Simulation summary

When the (100) surface plane of W2Mo3 in C2/m (d_slab = 7.0 Å) is calculated with PET-OMat-S (machine-learned potential), the surface energy is 3.19 J/m2.
When caesium antimony bromide in P-3m1 is calculated with PBEsol, the highest zone-centre vibration of the computed cell is 207.0 cm⁻¹.
When neutral Be on the Ni site (Be_Ni) in BeNi in P4/mmm (32-atom supercell at -0.8% equibiaxial strain parallel to (001), Be-rich growth conditions) is calculated with PBEsol, the formation energy is 0.09 eV.
When CaLa5 in C2/m is calculated with PBEsol, the volume is 35.2 Å³/atom.
We ran SevenNet-l3i5 (machine-learned potential) on ε-dititanium nitride in P42/mnm and found that its volume is 12.4 Å³/atom. When it is measured, the volume is 12.37 Å³/atom (diffraction).
When ReWMo2O12 in I4mm is calculated with PBE, the density of states within about 0.4 eV of the Fermi level is 0.140 states/eV per atom.
When substitutional Ge on the Si site (Ge_Si) in strontium disilicide in P4132 (substitution level 1/16) is calculated with LDA, the computed gap between filled and empty levels is 0.070 eV.
We ran GFN1-xTB (tight binding) on HfGeSi4N8 in P1 (remark: doubtful) and found that its electron effective mass is 5.12 m_e.
We ran PBEsol on ScLa2FeO6 in R-3 (remark: not the ground state; doubtful) and found that its volume is 12.5 Å³/atom.
We ran PBEsol on the (100) surface plane of Hf2CN in C2/m (d_slab = 4.9 Å) and found that its density of states within about 0.2 eV of the Fermi level is 0.447 states/eV per atom.
When Y2TaNbO8 in P-1 is calculated with HSE06@PBE, the computed band gap is 4.27 eV.
When WMo3O12 in Cm is calculated with HSE06@PBE, the computed band gap is 3.13 eV.
When the (100) surface plane of LaNi2Si2 in I4/mmm (d_slab = 8.2 Å) is calculated with SevenNet-0 (machine-learned potential), the surface energy is 1.06 J/m2.
When neutral Pt on the Se site (Pt_Se) (next to 1 Pd and 2 Pt) in PtPdTe2Se2 in Pm (supercell of 24 atoms) is calculated with PBE, the density of states within about 0.4 eV of the Fermi level is 0.367 states/eV per atom.
We ran MACE-MPA-0 (machine-learned potential) on cesium strontium chloride in Cmcm and found that its lowest optical phonon at the zone centre (negative if imaginary) is 32.82 cm⁻¹.
When HfZrTi2Ge2Si6 in C2 is calculated with LAK (remark: doubtful: it includes the strain energy of another functional's geometry), the energy of mixing from HfTiGeSi3 and ZrTiGeSi3 in the C2 structure is 0.177 meV/atom.